Simulation summary

At the r2SCAN level, hexagonal Hg [P6/mmm] (uniaxial [0001] strain of -1.6%) shows a lattice constant a of 5.464 Å, a lattice constant c of 3.152 Å, a density of 12.26 g/cm³, a mean distance to the nearest neighbour of 3.152 Å, a shortest distance from Hg to its first shell of neighbours of 3.152 Å and a longest distance from Hg to its first shell of neighbours of 3.526 Å. As measured, unstrained Hg (solid, R-3m) has a density of 14.19 g/cm³ (solid, below melting point). According to PBEsol, tetragonal CuS [P4₂/mmc] (uniaxial [110] strain of +1.5%) has a volume of 18 Å³/atom. Measurements on unstrained CuS (P63/mmc) find a volume of 16.96 Å³/atom (295 K, diffraction). According to MACE-MPA-0 (machine-learned potential), rhombohedral Rh₃Pb₂Te₂ [R3̄m] (remark: without LO-TO splitting) has a highest zone-center phonon of 202 cm-1. At the PBEsol level, trigonal CdHgSeTe [P3m1] (uniaxially strained by -1.5% along [0001], zero transverse strain) shows an energy relative to the unstrained cell of 1.847 meV/atom and a uniaxial stress, positive in tension of -1.150 GPa. According to LDA, famatinite Cu₃SbS₄ [I4̄2m] (remark: doubtful) has a density of states within about 0.2 eV of the Fermi level of 0.203 states/eV per atom. According to rev-vdW-DF2, monoclinic LiP₂VSe₆ [C2] has a volume of 23 Å³/atom. At the PBEsol level, rhombohedral In₃Ga₂Al₂As₇ [R3m] (biaxial ε_∥ = +1%, (0001) plane) shows a strain normal to the (0001) plane of -0.536 %. According to GFN1-xTB (tight binding), trigonal PbSi₇C₈ [P3m1] (uniaxial [0001] strain of +1.5%) has an energy relative to the unstrained cell of 3.164 meV/atom and a uniaxial stress, positive in tension of 5.642 GPa. At the r2SCAN level, monoclinic In₃AlB₂N₆ [Cm] shows a hole mass (harmonic mean over directions) of 0.429 m_e. At the LDA level, L12 MnPt₃ [Pm3̄m] shows a density of states within about 0.2 eV of the Fermi level of 0.902 states/eV per atom, a mean Fermi velocity of 3.768 10⁵ m/s, a spin polarisation near the Fermi level of 38.25 % and a largest spin moment on one atom of 3.447 μB. Experimentally, MnPt3 (Pm-3m) has an ordered moment of 3.6 μB (for Mn). According to HSE06, rutile TiO₂ has a calculated band gap of 3.4 eV. Measurements on TiO2 (P42/mnm) find a band gap of 2.9 eV (rutile, indirect). According to PBE, Fe2Co3Ni [P3m1] (+3% biaxial strain in the (11-20) plane) has a lattice constant a of 2.555 Å, a lattice constant c of 12.77 Å, a density of 8.203 g/cm³, a mean distance to the nearest neighbour of 2.457 Å, a shortest distance from Ni to its first shell of neighbours of 2.457 Å and a longest distance from Ni to its first shell of neighbours of 2.587 Å. At the PET-OMat-S (machine-learned potential) level, PbVCSn [P3m1] shows an elastic constant C44 of 21.38 GPa, a Poisson's ratio (Hill average) of 0.306, a longitudinal speed of sound in a polycrystal of 3.656 km/s, a transverse speed of sound in a polycrystal of 1.932 km/s and an elastic Debye temperature of 231.7 K. According to PBE+U, trigonal SbCrNbO₆ [P321] has a magnetic moment of 0.4 μB/atom. According to MACE-MPA-0 (machine-learned potential), cubic Pt₃P₂Se₂ [I2₁3] has a lowest optical phonon at the zone centre (negative if imaginary) of 46.02 cm⁻¹. According to r2SCAN, cubic Mn₃Ni₄ZnO₁₂ [Im3̄] has a calculated gap between filled and empty bands at the mesh's k-points, which can be wider than the band gap (0 if under 0.1 eV) of 0.00 eV.